Formula & Space group & Case & Functional & Valence band maximum below the vacuum level [eV] & expt. \\
\hline
ordered Ga$_{0.25}$Al$_{1.75}$O$_3$ & R$\bar{3}$ & (0001) slab, terminated by GaAl$_3$ over 12 O, from the bulk band edges & r²SCAN & 6.78 & - \\
alpha-MnMoO$_4$ & - & (001) slab, terminated by 2 O over Mn, from the bulk band edges & r²SCAN+U & 6.42 & - \\
AgInP$_2$O$_7$ & P2$_1$/c & (100) slab, terminated by O over O and P, from the bulk band edges & r²SCAN & 7.38 & - \\
Cu2Al2Te3S & C2 & (110) surface, ending in Te over Al, from the bulk band edges & HSE & 5.77 & - \\
Ba$_4$SrSn$_5$O$_{15}$ & P4/mmm & (100) slab, terminated by Ba$_4$SrO$_5$ over Sn$_5$O$_{10}$, from the bulk band edges & r²SCAN & 4.10 & - \\
tetragonal SrTiO3 & I4/mcm & (101) surface, ending in half a plane of SrO3 over Ti, SrO3 and Ti, from the bulk band edges & HSE & 6.93 & SrTiO3 (cubic perovskite, Pm-3m): ionisation energy 7.5 eV ((001) face, photoelectron spectroscopy) \\
BaAu$_2$P$_4$ & Fddd & (012) slab, terminated by Au over P, from the bulk band edges & r²SCAN & 4.42 & - \\
BaPd2O3 & I41/amd & (101) surface, ending in half a plane of Pd over BaO, from the bulk band edges & HSE & 3.61 & - \\
K4SnO4 & P-1 & (101) surface, ending in K over K and O, from the bulk band edges & r²SCAN & 3.53 & - \\
Ag$_2$In$_2$Te$_3$S & C2 & (001) slab, terminated by Ag over Te, from the bulk band edges & HSE & 5.47 & - \\
Ca$_4$MgSe$_5$ & R$\bar{3}$m & (10$\bar{1}$4) slab, terminated by Se (out of CaSe) over Ca (out of CaSe), Se (out of CaSe), Ca (out of CaSe) and MgSe, from the bulk band edges & r²SCAN+rVV10 & 5.92 & - \\
Cu2MgSnTe4 & I-4 & (110) surface, ending in Te over CuMg, from the bulk band edges & HSE & 5.73 & - \\
Sn2Se3S & P-1 & (-111) surface, ending in 2 Se over 2 Sn, from the bulk band edges & r²SCAN+rVV10 & 6.27 & - \\
Ba$_2$CdB$_6$O$_{12}$ & R$\bar{3}$ & (01$\bar{1}$5) slab, terminated by O over O and O, from the bulk band edges & r²SCAN & 6.63 & - \\
FeN & F-43m & (331) surface, ending in N over Fe, from the bulk band edges & r²SCAN & 5.15 & - \\
9R-CsNiF$_3$ & - & (10$\bar{1}$1) slab, terminated by Cs over F, from the bulk band edges & HSE & 7.03 & - \\
CaNiP2O7 & P-1 & (001) surface, half a plane of O termination above half a plane of O and Ca, from the bulk band edges & r²SCAN+U & 8.50 & - \\
K2NaFeO3 & Cmme & (101) surface, ending in KFe over 2 O, from the bulk band edges & r²SCAN+U & 3.58 & - \\
CuGaSeS & I212121 & (110) surface, ending in CuGaS2 over CuGaSe2, from the bulk band edges & HSE & 5.85 & - \\
Na$_6$MnTe$_4$ & P6$_3$mc & (10$\bar{1}$0) slab, terminated by Na over 2 Na, from the bulk band edges & HSE & 4.12 & - \\
C8H6Br2Cl2CuN4 & P21/c & (100) surface, ending in Br over Cl, from the bulk band edges & r²SCAN+rVV10 & 6.39 & - \\
Ga(NH3)F3 & Aem2 & (120) surface, ending in half a plane of H4F2 over N, from the bulk band edges & r²SCAN+rVV10 & 9.31 & - \\
ordered CdTe$_{0.25}$Se$_{0.75}$ & Pmm2 & (100) slab, terminated by Cd$_2$TeSe over Cd$_2$Se$_2$, from the bulk band edges & r²SCAN+rVV10 & 5.72 & - \\
ZnBeO$_2$ & I$\bar{4}$2d & (101) slab, terminated by half a layer of O over Zn, from the bulk band edges & HSE & 6.78 & - \\
tetragonal Ru$_2$Ge$_3$ & - & (001) slab, terminated by 2 Ge over Ru, from the bulk band edges & r²SCAN & 4.28 & - \\
Ba3Ga2ZrO8 & P-3m1 & (01-12) surface, ending in O (out of BaO2) over BaO and Ga, from the bulk band edges & r²SCAN & 5.47 & - \\
Ba$_3$Bi$_2$Te$_2$S$_4$ & R$\bar{3}$m & (0001) slab, terminated by Te over Bi, from the bulk band edges & r²SCAN+rVV10 & 5.55 & - \\
MnWF$_6$ & R$\bar{3}$ & (01$\bar{1}$2) slab, terminated by F over 2 F, from the bulk band edges & HSE & 6.70 & - \\
Ba3B6O11F2 & P21 & (001) surface, ending in BaO over BO, from the bulk band edges & r²SCAN & 5.59 & - \\
farringtonite Mg3(PO4)2 & P21/c & (011) surface, ending in O over Mg, O, P and O, from the bulk band edges & r²SCAN & 8.26 & - \\
BaMoOF$_4$ & Pbcm & (001) slab, terminated by O over F, from the bulk band edges & r²SCAN+U & 6.12 & - \\
luzonite-type In$_{0.25}$Ga$_{0.75}$N & - & (110) slab, terminated by N over 2 Ga, from the bulk band edges & HSE & 6.53 & - \\